| compound | space group | case | measured | functional | remark | result |
|---|---|---|---|---|---|---|
| Zn4Cd4SeO7 | Cm | near configuration | - | PBE0 | doubtful | calculated largest gap near E_F 0.799 eV; calculated E_LUMO − E_HOMO 0.799 eV |
| Pt3TeSe2S3 | Cm | - | - | r²SCAN+D3(BJ) | - | calculated bandgap 0.0 eV |
| low cristobalite (SiO2) | - | - | SiO2 (P3121): band gap = 8.6 eV (XPS valence edge plus core-level electron energy loss onset) | DSH | - | calculated largest gap near E_F 10.72 eV; calculated E_LUMO − E_HOMO 10.72 eV |
| Ge5Si7 | Pmm2 | Co_Si center (site 3 of 7), 1-in-28 replacement | - | DFT (r2SCAN) | - | total spin moment per cell 1 Bohr magnetons; maximum atom-resolved spin moment 1.356 Bohr magnetons |
| Sn2NiIr7Ge2 | Cm | - | - | hybrid DFT (HSE06) | doubtful: it includes the strain energy of another functional's geometry | excess enthalpy over a mechanical mixture of C2/m Ir7NiGe4 and C2/m Ir7NiSn4 8.463 meV per atom |
| tetragonal GeP | - | neutral P_i center, 32 atoms per supercell | - | DFT (r2SCAN) | - | DOS near E_F (about ±0.4 eV) 0.248 states/eV per atom |
| ReVWMoS8 | Cm | - | - | r²SCAN+D3(BJ) | - | average distance from W to its 6 nearest neighbors 2.395 Å; average distance from Mo to its 6 nearest neighbors 2.398 Å |
| Al5RuTi | P4/mmm | Zr_Ti center, 1-in-4 replacement | - | hybrid DFT (HSE06) | - | DOS near E_F (about ±0.4 eV) 0.310 states/eV per atom |
| Zn2Au2Pd | R-3m | (0001) face, thickness t = 9.5 Å | - | r²SCAN+SOC | doubtful | DOS near E_F (about ±0.2 eV) 0.239 states/eV per atom |
| SrHN | Pnma | (110) surface, 10.4 Å film | - | r²SCAN+D4 | doubtful: it includes the strain energy of another functional's geometry | E_surf 0.7 J m-2 |
| SnGaBa2P | P-1 | neutral V_Ga center, 30-atom supercell, referenced to the pure elements | - | DFT-PBEsol | - | defect formation enthalpy ΔH_f 1.0 eV |
| WTaTi3C5 | R3m | neutral Ti_Ta center, 40-atom supercell, referenced to the pure elements | - | DFT (r2SCAN) | - | defect formation enthalpy ΔH_f -0.7 eV |